Computed values

When Sr5Ge3 [I4/mcm] is calculated with r2SCAN, the formation energy is -0.66 eV per atom. When IrPtBe2 [Fm-3m] is calculated with PBE, the formation energy is -0.70 eV per atom. We ran r2SCAN on CoSr2B2O7 [P-421m] and found that its volume is 11.8 Å³ per atom. When SnGeTe2 [R3m] is calculated with rev-vdW-DF2, the density is 6.18 g/cm³ and the energy above competing phases is 11 meV/atom. We ran r2SCAN on GdAsSe [P4/nmm] (wavelength: 633, thickness: 10) and found that its least plasma energy over polarisations is 0.56 eV, its reflectance at 633 nm is 52 %, its plasmonic quality −ε1/ε2 at 633 nm is 0.00, its lightness L* is 66, its redness a* is 14 and its yellowness b* is 13. We ran r2SCANh on TiSrLi2O4 [I4mm] and found that its net magnetic moment is 0.00 μB per atom. When VRhO4 [I41md] is calculated with HSE06, the calculated band gap is 1.34 eV. When Ti3Al2K2O10 [C2/m] is calculated with HSE06, the calculated band gap is 3.42 eV. We ran a learned potential, which relaxed it where DFT didn't on CoFe3O6 [C2] and found that its volume, as a learned potential alone relaxes it is 10.65 Å³ per atom, its formation energy, as a learned potential alone relaxes it is -1.555 eV per atom and its energy above rivals, as a learned potential alone relaxes it is 91 meV per atom. We ran PBEsol on MoO2 [Pm] and found that its density is 4.86 g/cm³ and its states at Fermi level is 0.21 per eV per atom. Experimentally, MoO2 (monoclinic (distorted rutile), P21/c) has a density of 6.5 g/cm³. When Pb2NiF6 [I4/mmm] is calculated with r2SCAN, the calculated band gap is 3.11 eV. When BaGe2S4 [C2/m] is calculated with r2SCAN, the calculated band gap is 2.21 eV. We ran PBE on cubic Co3O4 and found that its formation energy is -1.02 eV per atom. Experimentally, Co3O4 (Fd-3m) has a formation enthalpy of -212 kcal/mol, or -1.31 eV/atom (298 K). When Fe2Sr2O5 [Pmmm] is calculated with r2SCAN+U, the formation energy is -2.33 eV per atom. In experiments on Fe2Sr2O5 (Ima2), the formation enthalpy is -509.6 kcal/mol, or -2.455 eV/atom (298 K). When Co4NaSe4 [Cmmm] is calculated with r2SCAN, the calculated band gap is 0.00 eV. We ran r2SCAN+U on Fe4Sr3BaO11 [Cmmm] and found that its density is 5.61 g/cm³ and its energy above competing phases is 5 meV/atom. When Bi3Ca [P63/mmc] is calculated with r2SCAN, the volume is 31.4 Å³ per atom. When ZrMn4P2 [Cmmm] is calculated with r2SCAN, the largest atomic moment is 2.43 μB, the magnetisation is 0.00 T, the size of the spin polarisation at Fermi level is 0.0 % and the lead of parallel spins over the best other order is -224 meV per magnetic atom. When Cs2SiAs2 [Ibam] is calculated with PBE, the volume is 37.3 Å³ per atom. As measured, it has a volume of 35.06 Å³/atom (diffraction). When TcOsLaO6 [P-31c] is calculated with r2SCAN, the volume is 13.7 Å³ per atom. We ran r2SCAN on Cs2Sn5S11 [P1] and found that its density is 3.69 g/cm³, its energy above competing phases is 40 meV/atom and its cohesive energy is 3.46 eV/atom. We ran PBE on CrNi2Cs2S4 [Cmcm] and found that its volume is 26.5 Å³ per atom. When SnHgCa2 [Fm-3m] is calculated with r2SCAN, the calculated band gap is 0.15 eV. We ran PBE on SrGe2 [P6/mmm] and found that its volume is 26.3 Å³ per atom. Experiment gives SrGe2 (P-3m1) a volume of 25.11 Å³/atom (diffraction). We ran r2SCAN+U on NiCu2F6 [P21/c] and found that its largest altermagnetic splitting is 0.19 eV, its mean altermagnetic splitting is 0.031 eV and its lead of the best altermagnetic order over the best other is 0.0 meV per magnetic atom. We ran DD-r2SCANH with spin-orbit coupling on Ba2LaBiO6 [Fm-3m] and found that its calculated band gap is 4.72 eV. Measurements on Ba2LaBiO6 (C2/m) find a band gap of 1.6 eV (optical absorption). When TaBaRbO4 [P21/m] is calculated with HSE06, the calculated least direct gap is 5.09 eV, the density is 4.22 g/cm³ and the energy above competing phases is 65 meV/atom. We ran r2SCAN+rVV10 on TcCuBa2O5 [Pmmm] and found that its volume is 14.0 Å³ per atom. We ran r2SCANh on MnF2 [P-31m] and found that its volume is 12.7 Å³ per atom. As measured, MnF2 (P42/mnm) has a volume of 13.10 Å³/atom (diffraction). We ran PBE on ReCs2I6 [Fm-3m] and found that its calculated least direct gap is 1.08 eV. We ran r2SCAN on Ca3SrLi2 [P6/mmm] and found that its volume is 41.2 Å³ per atom. When BiCl3 [P21/c] is calculated with r2SCAN+D4, the barrier to sliding is 4.48 meV/Å² and the barrier to sliding, at the harder gap if there are two is 4.48 meV/Å².